When 2H-WTe2 (at 1 GPa) is calculated with rev-vdW-DF2 (remark: doubtful: two programs disagree under rev-vdW-DF2), the hole conductivity effective mass (directional harmonic mean) is 0.457 mₑ.
We ran TPSS on K3Cl2Br (space group P-3m1) (remark: doubtful) and found that its hole conductivity effective mass (directional harmonic mean) is 2.108 mₑ.
When CH7N7O4 (space group Pc) ((001)-plane biaxial strain: +0.75%) is calculated with rVV10 (remark: doubtful), the hole conductivity effective mass (directional harmonic mean) is 4.720 mₑ.
We ran HSE06 on Ca3GeO5 (space group P-43m) (at the lattice parameters of Sr3GeO5) (remark: doubtful) and found that its hole conductivity effective mass (directional harmonic mean) is 2.548 mₑ.
When Kr (space group Im-3m) is calculated with rVV10 (remark: doubtful: two programs disagree under rVV10), the hole conductivity effective mass (directional harmonic mean) is 1.680 mₑ.
We ran r²SCAN+D3(BJ) on C18H16Cl2N4Pd (space group P-1) (remark: doubtful) and found that its hole conductivity effective mass (directional harmonic mean) is 6.714 mₑ.
We ran r²SCAN+D3(BJ) on SiBr4 (space group I-43m) (at 1 GPa) and found that its hole conductivity effective mass (directional harmonic mean) is 1.260 mₑ.
When Sc2S2Se (space group R-3m) is calculated with rev-vdW-DF2, the hole conductivity effective mass (directional harmonic mean) is 0.379 mₑ, the Hill shear modulus is 21.68 GPa, the polycrystalline Young's modulus (Hill) is 54.49 GPa, the single-crystal elastic constant C11 is 111.6 GPa and the single-crystal elastic constant C12 is 29.15 GPa.
When InGa7Se5S3 (space group P3m1) (at 4.5 GPa) is calculated with GLLB-SC, the hole conductivity effective mass (directional harmonic mean) is 0.318 mₑ.
We ran PBEsol on CaBi2SnO6 (space group R3) (remark: doubtful) and found that its hole conductivity effective mass (directional harmonic mean) is 8.677 mₑ.
We ran PBEsol on Y3GaAl3P7 (space group R3m) (remark: doubtful) and found that its hole conductivity effective mass (directional harmonic mean) is 2.013 mₑ.
We ran rVV10 on C3H5NTe2 (space group P-1) (at 2 GPa) and found that its hole conductivity effective mass (directional harmonic mean) is 1.138 mₑ.
When LaTaO4 (space group Pbca) ((001) plane strained biaxially by +2.4%, remaining dimensions unchanged) is calculated with rev-vdW-DF2, the hole conductivity effective mass (directional harmonic mean) is 2.220 mₑ.
When C32H26P2O4 (space group P-1) is calculated with rVV10 (remark: doubtful), the hole conductivity effective mass (directional harmonic mean) is 8.049 mₑ.
We ran SOGGA on phenanthrene (C14H10) (at 3 GPa) and found that its hole conductivity effective mass (directional harmonic mean) is 1.671 mₑ.
We ran TASK on Na3InCl6 (space group R-3) (remark: doubtful) and found that its hole conductivity effective mass (directional harmonic mean) is 6.478 mₑ.
We ran PBEsol on K3MgZn2P3O12 (space group C2) (remark: doubtful) and found that its hole conductivity effective mass (directional harmonic mean) is 5.639 mₑ.
We ran PBEsol on Na5NpO6 (space group C2/m) ((100)-plane biaxial strain: +2.25%) and found that its hole conductivity effective mass (directional harmonic mean) is 3.222 mₑ, its strain-induced change in total energy is 4.678 meV per atom and its average of the two in-plane principal stresses (tension taken as positive) is 2.480 GPa.
When Sr2Ca2SbBiSe (space group I4mm) is calculated with r2SCAN, the hole conductivity effective mass (directional harmonic mean) is 0.347 mₑ.
We ran rVV10 on C9F5N (space group P-1) and found that its hole conductivity effective mass (directional harmonic mean) is 6.678 mₑ, its Hill shear modulus is 3.53 GPa, its polycrystalline Young's modulus (Hill) is 9.55 GPa and its Hill-averaged Poisson ratio is 0.354.
When Cs2PbF2Br4 (space group I4/mmm) (on the lattice of Cs2PbF2Cl4) is calculated with HSE06 (remark: doubtful), the hole conductivity effective mass (directional harmonic mean) is 0.889 mₑ.
When ZrS3 (space group P21/m) (shear strain of +2.25% between the [001] and [010] directions) is calculated with SCAN+rVV10, the hole conductivity effective mass (directional harmonic mean) is 0.709 mₑ, the strain-induced change in total energy is 0.515 meV per atom and the tangential stress is 0.377 GPa. Experimentally, unstrained ZrS3 (P21/m) has a hole mass of 0.49 m_e (along a, nano-ARPES).
We ran r2SCAN on LaAuO2 (space group Pnnm) (remark: doubtful) and found that its hole conductivity effective mass (directional harmonic mean) is 1.034 mₑ.
We ran GLLB-SC on B8 BeSe (at 8 GPa) and found that its hole conductivity effective mass (directional harmonic mean) is 0.404 mₑ.
We ran LDA on Be2Si2P3Sb (space group C2) and found that its hole conductivity effective mass (directional harmonic mean) is 0.287 mₑ.
We ran PBEsol on Al2SiO5 (space group Pnnm) (at 4 GPa) and found that its hole conductivity effective mass (directional harmonic mean) is 3.066 mₑ and its optical transition energy (median) is 12.77 eV.
We ran rVV10 on Ge2H6O2S (space group Cmcm) and found that its hole conductivity effective mass (directional harmonic mean) is 1.183 mₑ, its Hill shear modulus is 3.77 GPa, its polycrystalline Young's modulus (Hill) is 10.00 GPa and its Hill-averaged Poisson ratio is 0.327.
When Ba2Sr4N3H3 (space group C2/m) ((010)-plane biaxial strain: +0.5%) is calculated with r²SCAN+rVV10 (remark: doubtful), the hole conductivity effective mass (directional harmonic mean) is 1.858 mₑ.
We ran r2SCAN on In2SiO5 (space group Pnma) and found that its hole conductivity effective mass (directional harmonic mean) is 3.639 mₑ.
When Hf2ZrSnS8 (space group P1) (at 0.5 GPa) is calculated with rev-vdW-DF2, the hole conductivity effective mass (directional harmonic mean) is 0.631 mₑ.
When Rb2CsNbO4 (space group I-42m) is calculated with AM05 (remark: doubtful), the hole conductivity effective mass (directional harmonic mean) is 3.150 mₑ.
When Sc3FeO6 (space group Cmc21) is calculated with r2SCAN (remark: not the ground state; doubtful: two programs disagree under PBEsol), the hole conductivity effective mass (directional harmonic mean) is 1.872 mₑ.